DFT results

Task: estimate the PBEsol result for trigonal Nb2NiSr3O9 (P-3m1).
Answer: maximum local spin moment 1.548 μ_B

Q: What does PBEsol give for CrSbF6 (R-3)?
A: The maximum local spin moment is 2.709 μ_B.

Q: What does HSE06 give for triclinic C14H12CoN2O10 (P-1) (external pressure of 2 GPa)?
A: The maximum local spin moment is 2.701 μ_B.

Q: What does HSE06 give for EuAgTeF (P4/nmm) (+1.5% uniaxial strain along [110])?
A: The maximum local spin moment is 6.724 μ_B.

Q: What does PBEsol0 give for monoclinic MnMg2IBr5 (Cm) (spins antiparallel between neighbouring (010) planes)?
A: The maximum local spin moment is 4.549 μ_B.

Q: What does PBEsol+U give for tetragonal MnBeO2 (I-42d) (remark: not the ground state)?
A: The maximum local spin moment is 4.113 μ_B.

Task: estimate the HSE06 result for cubic URb2Br6 (Fm-3m).
Answer: maximum local spin moment 1.957 μ_B

Task: estimate the HSE06 result for Ba2RuZnO6 (Fm-3m) (remark: not the ground state).
Answer: maximum local spin moment 1.139 μ_B

Q: What does HSE06 give for trigonal FeI3 (P-31m)?
A: The maximum local spin moment is 3.986 μ_B.

Q: What does PBEsol give for U3O8 (Cmmm)?
A: The maximum local spin moment is 0.598 μ_B.

Task: estimate the LDA+U result for rhombohedral TiScY2O6 (R-3).
Answer: maximum local spin moment 0.760 μ_B

Q: What does HSE06 give for BiFeO3 (R3m)?
A: The maximum local spin moment is 4.243 μ_B.
Experimentally, BiFeO3 (R3c) has an ordered moment of 3.9 μB (for Fe, give or take 0.2, including the spin that spreads onto neighbouring oxygen, at 5 K, by inelastic neutron scattering, on a single crystal).